Computed values

Compound	Space group	Case	Method	Remark	Result	expt.
ZrI3	Pmmn	-	r2SCAN+rVV10	-	crystal density 5.11 g/cm3; decomposition energy (negative if stable) -57 meV per atom; cohesive energy Ec 3.70 eV/atom	ZrI3 (phase not stated): density 5.18 g/cm³
K2Na2ZnAs2	R-3m	-	HSE06	-	calculated smallest direct band-gap energy Eg,dir 1.26 eV	-
Co9Pt	Amm2	-	r2SCAN	-	magnetization M 1.66 μB/atom	-
NaHg2TiF6	P-1	-	r2SCAN+U	-	crystal density 5.52 g/cm3; decomposition energy (negative if stable) 14 meV per atom	-
RhSn4	Fd-3m	-	PBE	-	cell volume per atom 25.3 Å³/atom	-
Th2AsH3	P-3m1	-	r2SCAN	-	crystal density 9.51 g/cm3; cohesive energy Ec 4.43 eV/atom; Fermi-level density of states 0.34 per eV per atom	-
BaCr2F12	R-3	-	r2SCAN+U	-	energy required to liberate one F2 molecule 0.74 eV per molecule; first-step weight loss due to F2 release 4.0 %	-
AgAl3Te5	P1	-	HSE06	-	magnetization M 0.00 μB/atom	-
LiFeCr4Se8	F-43m	-	r2SCAN	-	formation enthalpy -0.85 eV/atom	-
NbBC	Cmcm	-	r2SCAN	-	formation enthalpy -0.36 eV/atom	-
Be2B2O5	P21	-	r2SCAN	-	formation enthalpy -2.73 eV/atom	-
Lu3PdZn2In3	P-62m	element: H	r2SCAN	-	calculated band gap after filling with hydrogen 0.00 eV	-
distorted infinite-layer CaFeO2	-	-	r2SCAN	-	magnetization M 0.00 μB/atom	-
Tl2CdSnS4	P4/nbm	-	r2SCAN	-	magnetization M 0.00 μB/atom	-
P2S19	R3	-	r2SCAN+D4	-	calculated energy band gap 2.15 eV	-
Ti3Pt2Be	P21/m	-	r2SCAN+rVV10	-	crystal density 9.97 g/cm3; decomposition energy (negative if stable) 76 meV per atom; cohesive energy Ec 5.88 eV/atom; Fermi-level density of states 0.70 per eV per atom	-
SrGa3Te4	P-3m1	-	r2SCAN+rVV10	-	formation enthalpy -0.74 eV/atom	-
SmOs2Si2	I4/mmm	-	r2SCAN	4f moments left out	magnetization M 0.00 μB/atom	-
Cu2BeZn	Fm-3m	-	r2SCAN	-	formation enthalpy -0.05 eV/atom	-
I	Cmce	-	PBE	-	cell volume per atom 51.5 Å³/atom	-
BaSrHg2O4	R-3m	-	HSE06	-	calculated energy band gap 4.06 eV	-
Cu3Au3Si	R-3m	-	r2SCAN	-	formation enthalpy 0.05 eV/atom	-
Mg2CdSb2	P-4m2	-	r2SCAN	-	formation enthalpy -0.32 eV/atom	-
SbAsS3	P21/c	-	HSE06	-	calculated smallest direct band-gap energy Eg,dir 2.69 eV	-
RbTlSe2	I4/mcm	-	HSE06	-	calculated energy band gap 1.96 eV	-
AgCrF3	C2/c	-	r2SCAN+U	-	crystal density 5.44 g/cm3	-
Ga(OH)F2	C2	-	r2SCAN+rVV10	-	magnetization M 0.00 μB/atom	-
Sr2NiTeO6	Fm-3m	-	r2SCAN	-	calculated smallest direct band-gap energy Eg,dir 1.98 eV	Sr2NiTeO6 (C2/m): band gap 3.71 eV (powder, 298 K, diffuse reflectance)
Hg2SnSe4	Pmn21	-	r2SCAN+rVV10	-	shear elastic modulus 13.6 GPa; Young's modulus 35.5 GPa	-
erniggliite (Tl2SnAs2S6)	-	-	PBE	-	crystal density 4.85 g/cm3; decomposition energy (negative if stable) -10 meV per atom; cohesive energy Ec 3.18 eV/atom	density 5.24 g/cm³ (erniggliite, X-ray density)
Cu2(OH)3Cl	P21/m	-	r2SCAN+rVV10	-	crystal density 3.69 g/cm3; decomposition energy (negative if stable) 6 meV per atom; cohesive energy Ec 3.74 eV/atom	density 3.6 g/cm³ (botallackite, approximate)
Ca2Mn3O8	C2/m	-	r2SCAN+rVV10	-	cell volume per atom 11.3 Å³/atom	volume 11.53 Å³/atom (diffraction)